First-principles data

crystal & symmetry & system & lab value & method & remark & result \\
\hline
alpha-cristobalite silica & - & - & formation enthalpy = -3.13 eV/atom (α-cristobalite, 298 K) & DFT-PBEsol & - & energy of formation -2.88 eV per atom \\
tantalum digermanide & Pnma & - & TaGe2 (CrSi2 type, P6222): density = 11.392 g/cm³ (X-ray density) & DFT-PBE & - & density 10.50 g/cm³; mean distance to the nearest neighbour 2.653 Å; lattice constant a 6.547 Å; lattice constant b 3.501 Å; lattice constant c 9.006 Å; mean distance from the Ta site to its 9 nearest neighbours 2.766 Å \\
2H-gallium antimonide & - & - & - & PET-OMat-S (machine-learned potential) & - & volume 30.0 Å³ per atom \\
W$_{2}$Mn$_{3}$Si & P6$_{3}$/mmc & -3.6% uniaxial strain parallel to [0001] & - & DFT-PBEsol & - & computed band gap 0.00 eV \\
Ag$_{3}$In$_{3}$SnSb & Pm & +2.4% equibiaxial strain in (010), other strain components zero & - & DFT-PBE & - & density of states within about 0.2 eV of the Fermi level 0.390 states/eV per atom; energy relative to the unstrained cell 7.498 meV/atom; mean in-plane stress, positive in tension 1.941 GPa \\
Mn$_{2}$SbCl & P4mm & - & - & rev-vdW-DF2 & - & net moment 0.00 μB per atom \\
Sn$_{3}$V$_{3}$P$_{8}$ & P$\bar{6}$ & pressure: 1 GPa & - & DFT-PBEsol & - & density of states within about 0.4 eV of the Fermi level 0.603 states/eV per atom; spin polarisation near the Fermi level 12.64 %; largest spin moment on one atom 0.387 μB \\
barium iron niobate & P4/mmm & - & - & DFT-PBEsol & - & volume 13.1 Å³ per atom \\
Ti$_{3}$Nb$_{2}$N$_{5}$ & Immm & (001) in-plane biaxial strain of +2% & - & PET-MAD-S 1.6 (machine-learned potential) & - & energy relative to the unstrained cell 10.87 meV/atom; mean in-plane stress, positive in tension 8.439 GPa \\
PbTi$_{2}$SnO$_{6}$ & P4/mmm & pressure: 1.5 GPa & - & DFT-PBEsol & - & volume 11.9 Å³ per atom \\
vacancy-ordered double perovskite cesium hexachlorostannate & - & in the Tl$_{2}$SnCl$_{6}$ lattice & - & DFT-PBE & doubtful & hole mass (harmonic mean over directions) 1.614 m_e \\
AuBe & R$\bar{3}$m & - & - & DFT (LDA) & - & bulk modulus 174 GPa \\
SrV$_{2}$Sb$_{2}$O$_{7}$ & R32 & - & - & PBE+U & - & energy of formation -2.27 eV per atom \\
wolframite-type scandium tantalate & - & +1.5% uniaxial strain parallel to [001] & - & DFT-r2SCAN & doubtful & mean electron mass 2.21 electron masses \\
ScLuO$_{3}$ & R$\bar{3}$ & - & - & DFT-r2SCAN & - & energy relative to the R32 order -7.315 meV/atom \\
Cs$_{4}$GaVP$_{4}$ & I222 & - & - & SevenNet-0 (machine-learned potential) & - & energy of formation -0.47 eV per atom \\
barium nickel tantalate & P$\bar{3}$m1 & - & - & TPSS & - & largest spin moment on one atom 1.650 μB \\
Mg$_{14}$AgSb & P$\bar{6}$m2 & - & - & optB88-vdW & - & computed band gap 0.00 eV \\
In5PAs2Sb2 & Cm & -2.4% biaxial strain in the (010) plane & - & DFT-PBEsol & - & volume 29.2 Å³ per atom \\
TiWIn6 & C2/m & - & - & DFT-PBE & - & energy of formation 0.27 eV per atom \\
GaAl$_{4}$P$_{4}$As & R3m & pressure: 6 GPa & - & DFT-PBEsol & - & lowest optical phonon at the zone centre (negative if imaginary) 52.13 cm⁻¹; mean electronic relative permittivity 8.845; long-wavelength refractive index (mean over directions) 2.974; birefringence (extraordinary less ordinary index) -0.005 \\
cubic perovskite strontium titanate & - & in the BaTiO$_{3}$ lattice & unstrained SrTiO3 (Pm-3m): band gap = 3.2 eV (bulk) & GW (G₀W₀@LDA) & - & computed band gap 3.03 eV \\
Ba2SrZrTi2O9 & Cmmm & - & - & DFT-PBE & - & density 5.684 g/cm³; mean distance to the nearest neighbour 2.165 Å; lattice constant a 5.754 Å; lattice constant b 17.22 Å; lattice constant c 4.087 Å \\
LaCrGe$_{3}$ & P6$_{3}$/mmc & - & ordered moment = 1.22 μB (hexagonal BaNiO3-type, for Cr, neutron diffraction) & DFT-PBEsol & - & density of states within about 0.2 eV of the Fermi level 0.388 states/eV per atom; spin polarisation near the Fermi level -46.77 %; largest spin moment on one atom 1.488 μB \\
ScAlO3 & R32 & -1% uniaxial strain along [0001] & unstrained ScAlO3 (perovskite, Pnma): density = 4.28 g/cm³ & DFT-PBEsol & - & lattice constant a 5.081 Å; lattice constant c 13.43 Å; density 3.980 g/cm³; mean distance to the nearest neighbour 1.953 Å; shortest distance from O to its first shell of neighbours 1.910 Å; longest distance from O to its first shell of neighbours 2.010 Å \\
ordered CoGe$_{0.5}$Si$_{0.5}$ & P2$_{1}$ & -1% uniaxial strain parallel to [001] & - & PET-OMat-S (machine-learned potential) & - & energy relative to the unstrained cell 0.816 meV/atom; uniaxial stress, positive in tension -2.294 GPa \\
Sc$_{3}$Al$_{2}$B$_{3}$N$_{8}$ & Pmm2 & - & - & rev-vdW-DF2 & - & density of states within about 0.4 eV of the Fermi level 0.069 states/eV per atom \\
TaCu & R-3m & - & - & MS2 & - & density of states within about 0.2 eV of the Fermi level 0.750 states/eV per atom; mean Fermi velocity 5.296 10⁵ m/s \\
MgCuZn2O4 & Pm & - & - & MACE-MPA-0 (machine-learned potential) & - & volume 12.2 Å³ per atom \\
TaSbO$_{5}$ & Cmcm & - & - & PET-MAD-S 1.6 (machine-learned potential) & - & lowest optical phonon at the zone centre (negative if imaginary) 51.41 cm⁻¹ \\
ErNb & P$\bar{6}$m2 & - & - & PET-OMat-S (machine-learned potential) & - & shear modulus (Hill average) 28.46 GPa; Young's modulus (Hill average) 76.54 GPa; elastic constant C11 109.3 GPa; elastic constant C12 63.17 GPa; elastic constant C13 59.75 GPa; elastic constant C33 167.4 GPa \\
SnIn & Fd$\bar{3}$m & - & SnIn (phase not stated): band gap = 0 eV (a metal, no gap) & DFT-PBE & - & computed band gap 0.00 eV \\